| formula | symmetry | system | method | remark | calculated Eg [eV] | observed |
|---|---|---|---|---|---|---|
| Na2NiZnO4 | P2/m | -1.2% uniaxial deformation along [100] | HISS | doubtful | 1.9 | - |
| V3Pb | Pm-3n | fixed V3Pt cell | HSE06 | - | 0.0 | unstrained V3Pb (A15, Pm-3n): band gap = 0 eV (a metal, no gap) |
| ordered Mg0.75Zn0.25O | P-6m2 | +1.5% biaxial strain parallel to (0001) | DSH | - | 5.7 | - |
| In4BNP4 | R3m | - | HISS | - | 0.4 | - |
| Ba2MnTeO6 | Fm-3m | - | HSE06 | not the ground state | 2.3 | - |
| ordered BeS0.5Se0.5 | P-4m2 | at 1.5 GPa | SOGGA | - | 2.1 | - |
| Mg2SSe | R-3m | +1% biaxial strain in the (0001) plane | PBEsol+D3(BJ) | - | 2.0 | - |
| PtAg2Cu3 | P-6m2 | - | r2SCAN | - | 0.0 | - |
| ordered BeZn0.5Cd0.5Se2 | Pc | - | B3LYP | - | 3.6 | - |
| RuCuZn2 | P4/mmm | - | HSE06 | - | 0.0 | - |
| MgTi5 | P-6m2 | at 10 GPa | HSE06 | - | 0.0 | - |
| AsF4 | P1 | at 3 GPa | vdW-DF-C09 | - | 4.0 | - |
| TiSb2 (titanium diantimonide) | P4/nmm | - | HSE06 | - | 0.0 | - |
| In (indium metal) | Cmcm | - | LDA (VWN) | - | 0.0 | In (phase not stated): band gap = 0 eV (a metal, no gap) |
| ZnBiI | Cmcm | -1.6% uniaxial deformation along [001] | HSE06+D3(BJ) | - | 0.7 | - |
| InAl5As6 | C222 | - | r2SCAN | - | 1.8 | - |
| Ag2CdGeTe2Se2 | C2 | -1.5% biaxial strain parallel to (100) | HSE12 | - | 1.0 | - |
| TiNi5 | Cmmm | - | HSE06 | - | 0.0 | - |
| ordered Ba2ZnSb0.5As0.5Bi | Cm | fixed Sr4Zn2SbAsBi2 cell | HSE06 | - | 0.4 | - |
| Y6Al2O | Fm-3m | - | revTPSS | - | 0.0 | - |
| CuF3 | P6322 | -3% biaxial strain in the (10-10) plane | MS2 | - | 0.0 | - |
| AgCNS | C2/c | [010], [100] shear strain component = +1.5% | r2SCAN | doubtful: it relaxed to a cell whose proportions differ from the given one's by over 8% | 2.7 | AgCNS (C2/c): band gap = 3.4 eV (powder, nanostructure, diffuse reflectance) |
| Ba3HfSn2O9 | P-3m1 | - | mBEEF | - | 3.2 | - |
| Zr3Pd4Sb4 | I-42m | - | PBEsol | - | 0.7 | - |